Calculated properties

Within DFT (PBEsol), orthorhombic Al1 Ba2 O6 V1 (Pmm2) is found to have a density of 6.180 g/cm³, a mean distance to the nearest neighbour of 2.013 Å, a lattice constant a of 3.838 Å, a lattice constant b of 7.804 Å, a lattice constant c of 4.024 Å and a mean distance from the Al site to its 6 nearest neighbours of 2.002 Å.

Sc2GeSnO7 (Cm) was studied in rigid-ion Morse (force field) (remark: doubtful: it relaxed to a cell whose proportions differ from the given one's by over 8%), where its lowest optical phonon at the zone centre (negative if imaginary) equals -71.34 cm⁻¹.

Within DFT (PBE), monoclinic Fe1 Ni1 (C2/m) (+1.5% isotropic strain within the (100) plane) is found to have a density of states within about 0.2 eV of the Fermi level of 0.863 states/eV per atom, a mean Fermi velocity of 3.032 10⁵ m/s, a spin polarisation near the Fermi level of -63.44 %, a largest spin moment on one atom of 2.667 μB, an energy relative to the unstrained cell of 5.470 meV/atom and a mean in-plane stress, positive in tension of 5.155 GPa. In the lab, unstrained Fe0.5Ni0.5 (alloy, Fm-3m) shows an ordered moment of 2.6 μB (for Fe, neutron diffraction and magnetometry).

Within DFT (PBE), monoclinic Ag1 Cr1 S2 (C2/m) is found to have a largest spin moment on one atom of 2.477 μB. Measurements on Ag1 Cr1 S2 (R3m) find an ordered moment of 2.66 μB (for Cr, 1.5 K, neutron powder diffraction).

rhombohedral Cd1 Mn1 O2 (R-3m) (+1.5% isotropic strain within the (0001) plane) was studied in DFT (PBE) (remark: not the ground state), where its strain normal to the (0001) plane equals -1.499 %.

Within rev-vdW-DF2, W4S3Se5 (P3m1) (+1% biaxial strain in the (0001) plane) is found to have a volume of 19.9 Å³ per atom.

Within r2SCAN meta-GGA, cubic Ru1 Te1 Ti1 (F-43m) ((111) in-plane biaxial strain of +4.5%, no out-of-plane cell relaxation) is found to have a hole mass (harmonic mean over directions) of 0.508 m_e, an energy relative to the unstrained cell of 72.98 meV/atom and a mean in-plane stress, positive in tension of 12.49 GPa.

Within r2SCAN meta-GGA, hexagonal C3 Ta1 Ti2 (P-6m2) (remark: doubtful: it includes the strain energy of another functional's geometry) is found to have a formation energy of -0.77 eV per atom.

orthorhombic Co1 O1 S1 Sr1 (Pmmm) (under 6 GPa pressure) was studied in DFT (PBE), where its density of states within about 0.2 eV of the Fermi level equals 0.660 states/eV per atom, its mean Fermi velocity equals 3.358 10⁵ m/s, its spin polarisation near the Fermi level equals -75.52 % and its largest spin moment on one atom equals 1.791 μB.

Within r2SCAN meta-GGA, monoclinic C7 Ge3 Si2 (Cm) (+1.2% isotropic strain within the (100) plane) is found to have a density of states within about 0.4 eV of the Fermi level of 0.171 states/eV per atom.

Within r2SCAN meta-GGA, a 2D form of Mo1 Nb1 S4 (in-plane uniaxial ε = +3%, ⊥ shortest lattice translation, other dimensions kept constant) is found to have a density of states within about 0.2 eV of the Fermi level of 0.424 states/eV per atom.

tetragonal N1 Nb1 (I4_1md) was studied in SevenNet-0 (machine-learned potential), where its bulk modulus equals 310 GPa. In experiments on N1 Nb1 (hexagonal epsilon-N1 Nb1, P63/mmc), the bulk modulus is 373.3 GPa (ceramic, 300 K, ultrasonic interferometry).

tetragonal Ba2 O6 Sn1 Zr1 (P4/mmm) was studied in LAK, where its volume equals 14.8 Å³ per atom.

Ge2N2O (Cmc21) (-3.6% biaxial strain in the (100) plane) was studied in DFT (PBEsol), where its hole mass (harmonic mean over directions) equals 2.053 m_e, its energy relative to the unstrained cell equals 20.33 meV/atom and its mean in-plane stress, positive in tension equals -6.037 GPa.

trigonal Al2 In1 Sb3 (P3m1) (+1% [1-100] uniaxial strain) was studied in DFT (PBE), where its energy relative to the unstrained cell equals 0.667 meV/atom and its uniaxial stress, positive in tension equals 0.667 GPa.

monoclinic H2 K1 O3 P1 S1 (Cm) ((010) in-plane biaxial strain of +1%, no out-of-plane cell relaxation) was studied in GLLB-SC, where its calculated band gap equals 8.27 eV.

Mn2ZrTiO6 (R3) (+2.4% biaxial strain in the (0001) plane) was studied in rigid-ion Morse (force field) (remark: not the ground state), where its volume equals 12.1 Å³ per atom.

Within DFT (PBEsol), orthorhombic Ni2 Ru1 Si8 Ti1 (Cmmm) is found to have a density of 4.833 g/cm³, a mean distance to the nearest neighbour of 2.358 Å, a lattice constant a of 7.021 Å, a lattice constant b of 13.10 Å, a lattice constant c of 3.670 Å and a mean distance from the Ru site to its 8 nearest neighbours of 2.510 Å.

PtCu5 (Cmmm) (-2% uniaxial strain along [001]) was studied in PET-OMAD-S (machine-learned potential), where its energy relative to the unstrained cell equals 1.194 meV/atom and its uniaxial stress, positive in tension equals -1.516 GPa.

tetragonal Co1 Ge2 La1 Ni1 (I-4m2) was studied in RPBE, where its calculated band gap equals 0.00 eV.

Within PBE+D3(BJ), trigonal ordered GaTe0.5Se0.5 (P-3m1) is found to have a volume of 27.3 Å³ per atom.

hexagonal Laves phase CaMg2 was studied in r2SCAN meta-GGA, where its density of states within about 0.4 eV of the Fermi level equals 0.615 states/eV per atom.

Within DFT (PBE), rhombohedral Bi1 Cl6 Li1 (R-3) (+2% [0001] uniaxial strain) is found to have an energy relative to the unstrained cell of 0.620 meV/atom and a uniaxial stress, positive in tension of 0.362 GPa.

Within DFT-LDA, rhombohedral ordered Cd0.5Zn0.5SnO3 (R3) (-2.4% isotropic strain within the (0001) plane) is found to have a mean electron effective mass of 0.17 electron masses.

Within LDA (VWN), Ga2TeS (R-3m) is found to have a density of states within about 0.2 eV of the Fermi level of 0.440 states/eV per atom and a mean Fermi velocity of 8.377 10⁵ m/s.

trigonal Nb1 Re1 S3 Te1 (P3m1) was studied in DFT-LDA, where its formation energy equals -0.75 eV per atom.

Within DFT (PBEsol), YSc3AlN5 (Cm) (remark: doubtful) is found to have a longest distance from N to its first shell of neighbours of 2.374 Å.

tetragonal Al2 Co2 Ti1 (I4mm) (-2% [100] uniaxial strain) was studied in DFT (PBEsol), where its volume equals 12.4 Å³ per atom.

cubic F6 Rb2 Si1 (Fm-3m) was studied in WC, where its calculated smallest direct gap equals 7.308 eV.

monoclinic Ag1 Bi1 O2 (C2/m) was studied in AM05, where its formation energy equals -0.69 eV per atom.

Within r2SCAN meta-GGA, Ta2TiMoC2 (P3m1) is found to have a volume of 13.3 Å³ per atom.

orthorhombic Si1 Ti1 (Cmmm) (applied [010]–[001] shear of +3.38%) was studied in DFT (PBEsol), where its lowest optical phonon at the zone centre (negative if imaginary) equals 144.5 cm⁻¹.